Calculated properties

crystal, space group, system, theory, remark, result, expt.
NiFe, Cmmm, -, PBE, -, a-axis lattice constant 3.590 Å; b-axis lattice constant 10.76 Å; unit cell dimension c 3.529 Å, -
Ba2IrO4, I4/mmm, -, LDA, -, a-axis lattice constant 3.946 Å; unit cell dimension c 13.06 Å; ρ 8.669 g/cc; mean distance to the closest neighbouring atom 2.168 Å; smallest interatomic separation 1.973 Å, "a = 4.03, c = 13.333 Å (K2NiF4-type layered perovskite, tetragonal)"
MnHg2S3, I-4m2, "point defect P_{S} (next to 2 Hg and 2 Mn), 1 of 12 replaced", PBEsol, -, a-axis lattice constant 4.055 Å; unit cell dimension c 16.77 Å; mean distance between the dopant and its 4 nearest neighbours 2.373 Å; relative change in volume per atom -1.252 %, -
AuCu2Sn3, Cm, "Pb substituting for Sn (site 6 of 6), 5.56% Pb", PBE, -, a-axis lattice constant 12.87 Å; b-axis lattice constant 4.302 Å; unit cell dimension c 9.103 Å; mean distance between the dopant and its 6 nearest neighbours 2.866 Å; relative change in volume per atom 0.485 %, -
KRbH2, P4/mmm, "point defect Sr_{K}, 1 of 8 replaced", r2SCAN, -, a-axis lattice constant 4.129 Å; unit cell dimension c 5.853 Å; mean distance between the dopant and its 6 nearest neighbours 2.568 Å; relative change in volume per atom -0.027 %, -
Zn2HfSnO6, R3, -, PBEsol, -, a-axis lattice constant 5.273 Å; unit cell dimension c 14.18 Å, -
MnAl2Te4, Fmm2, -, PBEsol, -, a-axis lattice constant 8.328 Å; b-axis lattice constant 8.337 Å; unit cell dimension c 12.23 Å, -
Ga3AlP3As, Cm, -, PBEsol, -, a-axis lattice constant 12.90 Å; b-axis lattice constant 3.889 Å; unit cell dimension c 6.736 Å; ρ 4.033 g/cc; mean distance to the closest neighbouring atom 2.365 Å; avg. distance from Al to its 4 NNs 2.376 Å, -
K2Se3, Cc, -, PBEsol, -, a-axis lattice constant 7.471 Å; b-axis lattice constant 10.49 Å; unit cell dimension c 7.451 Å, -
GaInSb2, P3m1, -, LDA, -, a-axis lattice constant 4.392 Å; unit cell dimension c 7.262 Å; ρ 5.858 g/cc; mean distance to the closest neighbouring atom 2.664 Å; smallest interatomic separation 2.626 Å, -
cubic La2O3, Ia-3, "Zr substituting for La (site 2 of 2), 1 in 16", PBE, -, a-axis lattice constant 11.32 Å; mean distance between the dopant and its 6 nearest neighbours 2.166 Å; relative change in volume per atom -2.113 %, -
BiSbTe3, -, nanosheet, PBE, -, a-axis lattice constant 4.368 Å; b-axis lattice constant 7.575 Å; mean distance to the closest neighbouring atom 3.078 Å; thickness t measured between outermost atomic centres 7.493 Å; avg. distance from Te to its 3 NNs 3.101 Å, -
hexagonal Ge2Sb2Te5, P-3m1, "Pb substituting for Sb, 12.5% Pb", rVV10, -, a-axis lattice constant 4.333 Å; unit cell dimension c 17.46 Å; mean distance between the dopant and its 6 nearest neighbours 3.232 Å; relative change in volume per atom -0.189 %, -
MoSTe, P3m1, "point defect Sb_{Te} (site 3 of 4), 1 of 12 replaced", PBE+D3(BJ), -, a-axis lattice constant 3.312 Å; unit cell dimension c 25.73 Å; mean distance between the dopant and its 3 nearest neighbours 2.796 Å; relative change in volume per atom -0.254 %, -
Ga2AsI, Cm, -, rVV10, -, a-axis lattice constant 16.38 Å; b-axis lattice constant 4.074 Å; unit cell dimension c 11.28 Å; ρ 4.771 g/cc; mean distance to the closest neighbouring atom 2.606 Å; β (conventional cell) 108.8 °, -
rock salt KCl, -, "point defect Se_{Cl}, 1 of 16 replaced", PBEsol, -, a-axis lattice constant 6.247 Å; mean distance between the dopant and its 6 nearest neighbours 3.211 Å; relative change in volume per atom 1.464 %, -
ZrTiSi2, Pmc21, -, PBEsol, -, a-axis lattice constant 3.701 Å; b-axis lattice constant 5.137 Å; unit cell dimension c 6.738 Å; ρ 5.061 g/cc; mean distance to the closest neighbouring atom 2.530 Å; smallest interatomic separation 2.422 Å, -
Pb3Sn3S3Te2Se, Cm, -, PBEsol, -, a-axis lattice constant 7.405 Å; b-axis lattice constant 12.82 Å; unit cell dimension c 7.392 Å, -
rock salt NaBr, -, "point defect Hg_{Na}, 1 of 16 replaced", PBEsol, -, a-axis lattice constant 5.955 Å; mean distance between the dopant and its 6 nearest neighbours 3.053 Å; relative change in volume per atom 1.221 %, -
Sc2InAlO6, R3, -, PBEsol, -, a-axis lattice constant 5.248 Å; unit cell dimension c 13.81 Å, -
NiSi2, R-3m, "Sb substituting for Si, under -2% of biaxial strain in the (111) plane, 6.25% Sb", PBE, -, a-axis lattice constant 3.772 Å; unit cell dimension c 9.951 Å; mean distance between the dopant and its 10 nearest neighbours 2.683 Å; relative change in volume per atom 3.720 %, -
SrGaAl2As, P3m1, -, r2SCAN, -, a-axis lattice constant 4.234 Å; unit cell dimension c 7.533 Å; ρ 4.065 g/cc; mean distance to the closest neighbouring atom 2.649 Å; smallest interatomic separation 2.471 Å, -
Hf3ZrMo2N6, R3, "point defect Nb_{Zr}, 1 of 4 replaced", r2SCAN, -, a-axis lattice constant 5.244 Å; unit cell dimension c 17.17 Å; mean distance between the dopant and its 6 nearest neighbours 2.280 Å; relative change in volume per atom -0.280 %, -
cubic SrSi2, -, "point defect Ge_{Si}, 1 of 16 replaced", PBEsol, -, a-axis lattice constant 6.502 Å; mean distance between the dopant and its 3 nearest neighbours 2.444 Å; relative change in volume per atom 0.608 %, -
NiO, I4/mmm, +2.4% biaxial strain in the (001) plane, PBE, not the ground state, a-axis lattice constant 3.045 Å, -
YScAlN3, Imm2, -, PBEsol, -, a-axis lattice constant 3.142 Å; b-axis lattice constant 4.630 Å; unit cell dimension c 9.442 Å; ρ 4.905 g/cc; mean distance to the closest neighbouring atom 2.153 Å; avg. distance from Al to its 6 NNs 2.189 Å, -
ZnSiO3, R32, -, PBEsol, -, a-axis lattice constant 4.916 Å; unit cell dimension c 12.78 Å, -
SnGeS2Se2, C2/m, -, r2SCAN+D3(BJ), -, a-axis lattice constant 13.58 Å; b-axis lattice constant 3.627 Å; unit cell dimension c 6.274 Å; ρ 4.912 g/cc; mean distance to the closest neighbouring atom 2.513 Å; β (conventional cell) 115.2 °, -
beta-SiC, -, "point defect Al_{Si}, 1 of 27 replaced", LDA, -, a-axis lattice constant 4.349 Å; mean distance between the dopant and its 4 nearest neighbours 1.966 Å; relative change in volume per atom 0.598 %, -
ZnAl6, R-3m, -, PBE, -, a-axis lattice constant 2.855 Å; unit cell dimension c 48.55 Å, -
MgZnSn2O6, R3, -, PBEsol, -, a-axis lattice constant 5.290 Å; unit cell dimension c 14.09 Å; ρ 6.172 g/cc; mean distance to the closest neighbouring atom 2.035 Å; avg. distance from Sn to its 6 NNs 2.086 Å, -
zinc blende GaN, -, -, PBEsol, -, a-axis lattice constant 4.496 Å; ρ 6.117 g/cc; mean distance to the closest neighbouring atom 1.947 Å; avg. distance from Ga to its 4 NNs 1.947 Å, "a = 4.5 Å (zincblende, 298 K), density = 6.095 g/cm³ (zincblende)"